crystal	space group	theory	remark	result	experimental value
orthorhombic Zn2Mn3O8	Pmn21, no. 31	HSE	-	calculated minimum direct energy gap 3.19 eV	-
trigonal SrPtV2O8	P-3m1, no. 164	HSE	-	calculated minimum direct energy gap 3.58 eV; calculated electronic band gap E_g with SOC included 3.38 eV; calculated smallest direct gap including spin–orbit coupling (SOC) 3.51 eV	-
RaLa2Cr2O7	I4/mmm	HSE	-	calculated minimum direct energy gap 3.91 eV; calculated electronic band gap E_g with SOC included 3.86 eV	-
orthorhombic Li2VBr2Cl2	Cmmm, no. 65	HSE	-	calculated minimum direct energy gap 4.32 eV	-
DyCo(CN)6	P63/mmc	HSE	4f levels left out	calculated minimum direct energy gap 6.26 eV	-
tetragonal Cs2Sr2BiAs	P4mm, no. 99	r²SCAN+rVV10	-	calculated minimum direct energy gap 1.36 eV; calculated electronic band gap E_g with SOC included 0.99 eV	-
orthorhombic AgGaS2	-	HSE	-	calculated minimum direct energy gap 2.39 eV; calculated electronic band gap E_g with SOC included 2.38 eV	AgGaS2 (Pna21): band gap 2.7 eV (nanostructure, 295 K, optical absorption)
rhombohedral Tl2Pb(SeO4)2	R-3m, no. 166	HSE	-	calculated minimum direct energy gap 5.06 eV; calculated electronic band gap E_g with SOC included 4.59 eV; calculated smallest direct gap including spin–orbit coupling (SOC) 4.81 eV	-
triclinic NaFe2Mo3O12	P-1, no. 2	HSE	-	calculated minimum direct energy gap 0.96 eV	-
ferroelectric RbH2PO4	Fdd2, no. 43	HSE	-	calculated minimum direct energy gap 7.16 eV; calculated electronic band gap E_g with SOC included 7.16 eV	-
K2PrI5	Pnma	HSE	4f levels left out	calculated minimum direct energy gap 3.96 eV; calculated electronic band gap E_g with SOC included 3.57 eV; calculated smallest direct gap including spin–orbit coupling (SOC) 3.65 eV	-
orthorhombic Tl2SrThCl8	Pmmm, no. 47	r²SCAN+rVV10	-	calculated minimum direct energy gap 3.38 eV; calculated electronic band gap E_g with SOC included 3.22 eV	-
monoclinic Na3InSb2	P21/c, no. 14	HSE	-	calculated minimum direct energy gap 0.96 eV; calculated electronic band gap E_g with SOC included 0.71 eV; calculated smallest direct gap including spin–orbit coupling (SOC) 0.78 eV	-
monoclinic LiGeTaO5	P21/c, no. 14	HSE	-	calculated minimum direct energy gap 5.56 eV; calculated electronic band gap E_g with SOC included 5.51 eV; calculated smallest direct gap including spin–orbit coupling (SOC) 5.51 eV	-
tetragonal Sr2ZrTcO6	P4/mmm, no. 123	HSE	-	calculated minimum direct energy gap 3.08 eV	-
tetragonal BaCoCm2S5	I4/mcm, no. 140	HSE	-	calculated minimum direct energy gap 1.93 eV; calculated electronic band gap E_g with SOC included 1.92 eV	-
rhombohedral MnWF6	R-3, no. 148	HSE	-	calculated minimum direct energy gap 2.16 eV	-
Tl2SrUSe4	P2/m	HSE	-	calculated minimum direct energy gap 2.06 eV	-
trigonal CsTlWBr6	P-31c, no. 163	r²SCAN+U+rVV10	-	calculated minimum direct energy gap 1.25 eV; calculated electronic band gap E_g with SOC included 1.14 eV	-
HgH2F5	P1	HSE	-	calculated minimum direct energy gap 2.33 eV; calculated electronic band gap E_g with SOC included 2.20 eV	-
orthorhombic Ba2GaAsTe5	Pnma, no. 62	HSE	-	calculated minimum direct energy gap 1.79 eV; calculated electronic band gap E_g with SOC included 1.45 eV; calculated smallest direct gap including spin–orbit coupling (SOC) 1.63 eV	-
orthorhombic Ra2MgP2	Cmc21, no. 36	HSE	-	calculated minimum direct energy gap 1.43 eV; calculated electronic band gap E_g with SOC included 1.39 eV; calculated smallest direct gap including spin–orbit coupling (SOC) 1.39 eV	-
monoclinic TiSiTe6	C2/m, no. 12	HSE	-	calculated minimum direct energy gap 0.72 eV; calculated electronic band gap E_g with SOC included 0.48 eV; calculated smallest direct gap including spin–orbit coupling (SOC) 0.57 eV	-
TlCaPS4	P21/m	r²SCAN+rVV10	-	calculated minimum direct energy gap 2.42 eV; calculated electronic band gap E_g with SOC included 2.33 eV	-
trigonal LaCrTeO6	P-31c, no. 163	HSE	-	calculated minimum direct energy gap 4.58 eV; calculated electronic band gap E_g with SOC included 4.50 eV	-
triclinic C18H20CuN6O8	P-1, no. 2	HSE	-	calculated minimum direct energy gap 3.83 eV	-
triclinic Li2Pu2Br7	P-1, no. 2	HSE	-	calculated minimum direct energy gap 0.69 eV	-
trigonal RbCaCeBr6	P-31c, no. 163	HSE	-	calculated minimum direct energy gap 4.82 eV	-
Rb3TlPu2O9	P-3m1	HSE	-	calculated minimum direct energy gap 1.81 eV	-
rhombohedral Li2SnGeCl6	R3, no. 146	HSE	-	calculated minimum direct energy gap 4.81 eV; calculated electronic band gap E_g with SOC included 4.73 eV; calculated smallest direct gap including spin–orbit coupling (SOC) 4.78 eV	-
triclinic TlAsClF3	P-1, no. 2	HSE	-	calculated minimum direct energy gap 5.09 eV; calculated electronic band gap E_g with SOC included 4.75 eV; calculated smallest direct gap including spin–orbit coupling (SOC) 4.97 eV	-
monoclinic C16H10N4O8Zn2	P21/c, no. 14	HSE	-	calculated minimum direct energy gap 3.19 eV; calculated electronic band gap E_g with SOC included 3.19 eV	-